C4H5O2N3 (P21): theory against experiment

### Volume
| source | value | notes |
|---|---|---|
| r²SCAN+rVV10 | 8.46 Å³/atom | calculated |
| experiment | 9.19 Å³/atom | 296 K, diffraction |
| experiment | 9.91 Å³/atom | 170 K, diffraction |